Simulation summary

NiMo2O7 in C2/c; r2SCAN+U+rVV10; density: 5.38 g/cm³; energy above competing phases: 11 meV/atom
FeCsSiO₄ in Pmc2₁, No. 26, temperature: 300; Boltzmann equation in PET-OMat, on a structure that the potential relaxed and DFT didn't (remark: without scattering by spins); mean lattice thermal conductivity at 300 K by the Boltzmann equation in a learned potential: 1.39 W/(m K); lattice thermal conductivity in its best direction at 300 K by the Boltzmann equation in a learned potential: 2.46 W/(m K); lattice thermal conductivity in its worst direction at 300 K by the Boltzmann equation in a learned potential: 0.74 W/(m K); ratio of the best direction's lattice thermal conductivity to the worst's at 300 K by the Boltzmann equation in a learned potential: 3.34; mean lattice thermal conductivity with one isotope of each element at 300 K by the Boltzmann equation in a learned potential: 1.40 W/(m K); lattice thermal conductivity along a at 300 K by the Boltzmann equation in a learned potential: 0.74 W/(m K)
Li6Mn4TeF12 in I-43m; r2SCAN+U; magnetic moment: 0.00 μB/atom
InPd₃Si₄ in R3̄m, No. 166; r²SCAN; density: 7.35 g/cm³; energy above competing phases: 236 meV/atom; cohesive energy: 4.35 eV/atom; states at Fermi level: 0.32 per eV per atom
(101̄)-oriented NbSe₃ surface in P2₁/m, No. 11; r2SCAN+rVV10; surface energy: 0.20 J/m2
Fe₁₂BaO₁₉ in P6₃/mmc, No. 194; r2SCAN+U; magnetic moment: 0.62 μB/atom [experiment: saturation moment per atom 0.625 μB (M-type hexagonal ferrite (magnetoplumbite), 0 K)]
AgTaSb2Te6 in P3; r2SCAN+rVV10 (remark: the magnetic order is undecided); largest atomic moment: 0.35 μB; magnetisation: 0.00 T; size of the spin polarisation at Fermi level: 33 %; lead of parallel spins over the best other order: -1 meV per magnetic atom
Rb₂B₄O₇ in P1̄, No. 2; HSE06; calculated band gap: 6.38 eV
V₂O₅ in P2₁/m, No. 11, no spin; r2SCAN+rVV10; density: 3.55 g/cm³; cohesive energy: 5.92 eV/atom [experiment: V2O5 (Pmmn): density 3.36 g/cm³ (293 K), cohesive energy 5.68 eV per atom (atomization enthalpy at 298 K, from measured heats, thermochemical cycle)]
YMo2N3 in I-4m2; r²SCAN (remark: the magnetic order is undecided); magnetic moment: 0.04 μB/atom
inverse perovskite BaLiH₃; r²SCAN; formation energy: -0.63 eV/atom
In₅RuTcMg₃ in R3m, No. 160, no spin; r²SCAN; formation energy: -0.12 eV/atom
Tl2Hg2Cd4Te7 in Cm; DD-RSH-CAM with r2SCAN's spin-orbit coupling; calculated band gap: 1.12 eV
Ir₂Sc in R32, No. 155, no spin; r²SCAN; volume: 16.6 Å³/atom [experiment: Ir2Sc (Fd-3m): volume 16.53 Å³/atom (diffraction)]
Pt₃C in P1̄, No. 2; r²SCAN; calculated band gap: 0.00 eV
AgNaXeO₂ in P1̄, No. 2; r²SCAN; calculated least direct gap: 1.30 eV
(001)-oriented Pd₆NiSb surface in P4/nmm, No. 129; r²SCAN; surface energy: 1.33 J/m2
AlSrO₂F in P1, No. 1; r²SCAN; volume: 14.4 Å³/atom
CoFeB in Fmmm, No. 69; r²SCAN; largest atomic moment: 2.40 μB; size of the spin polarisation at Fermi level: 59 %; lead of parallel spins over the best other order: 102 meV per magnetic atom
Fe5CoGeP2 in Pm; r2SCAN with spin-orbit coupling, self-consistent; self-consistent anisotropy constant K in r2SCAN: 0.62 MJ/m³; self-consistent anisotropy energy per magnetic atom in r2SCAN: 0.081 meV
Y₂Ca₂O₅ in Pnma, No. 62; r²SCAN; volume: 14.1 Å³/atom
GaNiF₅ in I4̄2d, No. 122; r2SCAN+U; formation energy: -2.62 eV/atom
Mn5Pd3 in Cmmm; r²SCAN; calculated band gap: 0.00 eV
Ba2SnTcO6 in P4/mmm; r2SCANh; largest atomic moment: 1.61 μB; magnetisation: 0.00 T; lead of parallel spins over the best other order: -315 meV per magnetic atom
Al₃CuO₆ in Pna2₁, No. 33; r²SCAN; density: 4.31 g/cm³; energy above competing phases: 86 meV/atom; cohesive energy: 5.72 eV/atom
Br₂O₃ in P1̄, No. 2; r2SCAN+rVV10; volume: 18.7 Å³/atom
Mg₃Li₅GeN₅ in P1, No. 1; the Wannier-Mott model (on r2SCAN's masses and permittivity) (remark: by the Wannier-Mott model); calculated binding energy of the exciton that the optical gap counts: 0.14 eV
Ga2TeSe2 in Cc; r2SCAN+rVV10; formation energy: -0.57 eV/atom
SnNiMg₂ in F4̄3m, No. 216; HSE06 with spin-orbit coupling; band gap by HSE06 with spin-orbit coupling: 0.00 eV; inversion energy by HSE06 (negative if inverted): -0.24 eV
zinc blende MnN in F4̄3m, No. 216, j: 0.38, double counting: fixed, bands: pbesol, kelvin: 600; PBEsol+DMFT at 600 K with J = 0.38 eV and a fixed double counting, paramagnetic; paramagnet's gap by DMFT: 0.0 eV; paramagnet's largest lasting local moment along one axis by DMFT: 0.17 μB; largest instantaneous local moment along one axis by DMFT: 1.71 μB
Mn3BeB16 in P2/m; r²SCAN; density: 4.03 g/cm³; energy above competing phases: 97 meV/atom; cohesive energy: 5.73 eV/atom; states at Fermi level: 0.13 per eV per atom
CuBi₂Cs₃S₅ in P2/c, No. 13; r2SCANh; calculated band gap: 1.68 eV